Calculations on CaAl2Si2 (#164) with r2SCAN yield a volume of 21.1 A^3/atom. Experiment gives it a volume of 21.11 Å³/atom (diffraction). Calculations on ZrMoN2 (#164) (under 7.5 GPa) with LDA yield a volume of 10.4 A^3/atom. Calculations on CdZnS2 (#186) with LDA yield a volume of 21.4 A^3/atom. Calculations on Cu6ZnBi (#25) ((010) plane strained biaxially by +1%) with r2SCAN yield a volume of 14.0 A^3/atom. Calculations on Ga2AlP3 (#119) with PBEsol yield a volume of 20.2 A^3/atom. With PET-OMat-S (machine-learned potential), we obtain for NiAs-type cobalt arsenide a volume of 13.9 A^3/atom. Experimentally, CoAs (Cmcm) has a volume of 13.43 Å³/atom (diffraction). With PBE+D3(BJ), we obtain for Cd2SSe (#156) a volume of 26.7 A^3/atom. With MACE-MPA-0 (machine-learned potential), we obtain for Ca2HfSnO6 (#87) a volume of 13.1 A^3/atom. Calculations on CaHgZnO3 (#8) (under 8 GPa) with PBEsol yield a volume of 12.2 A^3/atom. With PET-MAD-S 1.6 (machine-learned potential), we obtain for Ti5Al2C3 (#166) a volume of 13.2 A^3/atom. Calculations on Al2PAs (#8) with PBEsol yield a volume of 21.7 A^3/atom. With r2SCAN, we obtain for ZnB4Ge (#47) (under 3 GPa) a volume of 9.5 A^3/atom. Calculations on NbMo2S3Se3 (#156) ((0001) plane strained biaxially by +0.75%) with r2SCAN+D3(BJ) yield a volume of 19.6 A^3/atom. Calculations on Li2Mn3GaO8 (#166) (under 16 GPa) with PBEsol yield a volume of 8.7 A^3/atom. With EAM (force field), we obtain for WMo2 (#164) (+3% uniaxial strain parallel to [0001]) a volume of 16.0 A^3/atom. With MACE-MPA-0 (machine-learned potential), we obtain for TaNbAsP (#7) ((010) plane strained biaxially by -1.6%) a volume of 16.1 A^3/atom. Calculations on CuAu-ordered GaAlAs2 (P-4m2) (-3% uniaxial strain along [100]) with GFN1-xTB (tight binding) yield a volume of 22.5 A^3/atom. With r2SCAN, we obtain for PbCuS2 (#123) a volume of 20.5 A^3/atom. With PBE, we obtain for LuTiO3Cl (#12) ((010) plane strained biaxially by -1.6%) a volume of 14.4 A^3/atom. Calculations on Al2AsN (Cm) (+0.5% biaxial strain in the (010) plane) with SevenNet-l3i5 (machine-learned potential) yield a volume of 15.9 A^3/atom. With PBE+D3(BJ), we obtain for AlB3N4 (#12) a volume of 9.7 A^3/atom. With r2SCAN+rVV10, we obtain for boron nitride (#187) ((0001) plane strained biaxially by +3%) a volume of 9.3 A^3/atom. As measured, unstrained BN (F-43m) has a volume of 5.91 Å³/atom (diffraction). With MACE-MPA-0 (machine-learned potential), we obtain for IrPtNi2Si4 (Pm) (+2% biaxial strain in the (100) plane) a volume of 13.9 A^3/atom. Calculations on TiFe (Pm-3m) with r2SCAN yield a volume of 12.7 A^3/atom. As measured, it has a volume of 13.18 Å³/atom (diffraction).